DFT results

* orthorhombic Rb2KWO3F3 [Fmm2, No. 42]: r²SCAN volume 18.0 Å³/atom
* rhombohedral AlP3O9 [R-3, No. 148]: r²SCAN electronic permittivity by r2SCAN 1.99
* rhombohedral Ni4As5Se3 [R3, No. 146]: r²SCAN density 7.14 g/cm³, energy above competing phases 12 meV/atom, cohesive energy 3.68 eV/atom, states at Fermi level 0.50 per eV per atom
* monoclinic TlSbB2O6 [Cc, No. 9]: r²SCAN magnetic moment 0.00 μB/atom
* monoclinic K9Rh2O9 [C2/m, No. 12]: r²SCAN density 3.18 g/cm³, energy above competing phases 47 meV/atom, cohesive energy 3.47 eV/atom
* hexagonal KRh3Pb2 [P6/mmm, No. 191]: r²SCAN density 9.48 g/cm³, cohesive energy 3.75 eV/atom, states at Fermi level 0.61 per eV per atom
* MnMoO4 [C2/m]: r2SCAN+rVV10 volume 10.2 Å³/atom
* hexagonal NaHg2O2I [P6222, No. 180]: PBEsol, Reuss's bound at 300 K Reuss bulk modulus at 300 K by PBEsol 29 GPa
* EuCo2Ge2 [I4/mmm]: r²SCAN density 8.37 g/cm³, energy above competing phases -32 meV/atom, cohesive energy 4.31 eV/atom, states at Fermi level 0.62 per eV per atom
* orthorhombic Ba3Cu2S2F4 [Fmmm, No. 69]: HSE calculated least direct gap 3.03 eV
* tetragonal VS [I41md, No. 109]: GGA-PBE volume 13.2 Å³/atom [lab value: VS (P63/mmc): volume = 14.21 Å³/atom (diffraction)]
* hexagonal HfPtGa [P63/mmc, No. 194], spin-unpolarized: r²SCAN formation energy -0.93 eV/atom